Simulation summary

[r2SCAN meta-GGA] tetragonal BaFe2PbO6 (P4/mmm, tetragonal): magnetic moment = 0.79 μB/atom
[optB86b-vdW] tetragonal Cu2MnSnS4 (I-42m, tetragonal), constrained to the Cu2MnSnSe4 lattice: magnetic moment = 0.62 μB/atom; vs observed: unstrained Cu2MnSnS4 (I-42m): saturation moment per atom = 0.5875 μB (in a saturating field, 1.4 K, vibrating-sample magnetometry)
[DFT (PBE)] tetragonal Pt5Co4Pd (P4/m, tetragonal): magnetic moment = 0.97 μB/atom
[r2SCAN meta-GGA] orthorhombic Rb2LiVO4 (Cmc21, orthorhombic): magnetic moment = 0.00 μB/atom
[DFT (PBE)] orthorhombic Mo2Ni6P3 (Pmmn, orthorhombic): magnetic moment = 0.00 μB/atom
[DFT (PBE)] RuFe3N (C2): magnetic moment = 1.33 μB/atom
[DFT (PBEsol)] RhPt3O8 (P2/m): magnetic moment = 0.06 μB/atom
[PBE+U] Mn6MoO12 (R-3): magnetic moment = 1.26 μB/atom
[WC] VSnS4, nanosheet: magnetic moment = 0.11 μB/atom
[MS2] CsCl-type MnHg (remark: not the ground state): magnetic moment = 2.05 μB/atom
[DFT (PBEsol)] hexagonal Mn3Fe3Sn2 (P-6m2, hexagonal): magnetic moment = 1.38 μB/atom
[DFT (PBE)] tetragonal CsGaRe2O6 (P4/mmm, tetragonal) (remark: doubtful): magnetic moment = 0.00 μB/atom
[revPBE] tetragonal Ni2AlFe (P4/mmm, tetragonal): magnetic moment = 0.85 μB/atom
[DFT (PBEsol)] V3Fe3Co2 (P-4m2): magnetic moment = 1.02 μB/atom
[DFT (PBE)] tetragonal HfZrCo6B (P4mm, tetragonal): magnetic moment = 0.30 μB/atom
[DFT (PBEsol)] trigonal RuCrN2 (P3m1, trigonal), constrained to the RuWN2 lattice: magnetic moment = 0.41 μB/atom
[PBE+U] rhombohedral BiMn2SbO6 (R3, rhombohedral), biaxial ε_∥ = +0.75%, (0001) plane: magnetic moment = 0.80 μB/atom
[r2SCAN meta-GGA] VSn3S8 (P2/m): magnetic moment = 0.08 μB/atom
[r2SCAN meta-GGA] AgNiVF6 (P321): magnetic moment = 0.45 μB/atom
[HSE06 hybrid DFT] La2TiGaO6 (P4/mmm), at 10 GPa: magnetic moment = 0.09 μB/atom
[r2SCAN meta-GGA] CaCu5-type LaNi5: magnetic moment = 0.27 μB/atom
[RPBE] ScNi5 (P6/mmm), -0.8% uniaxial strain along [0001]: magnetic moment = 0.27 μB/atom
[PBE+U] Ni4B6O15 (R3): magnetic moment = 0.16 μB/atom
[DFT (PBEsol)] tetragonal Fe6PtCu (P4/mmm, tetragonal), constrained to the Fe6PtAu lattice: magnetic moment = 2.02 μB/atom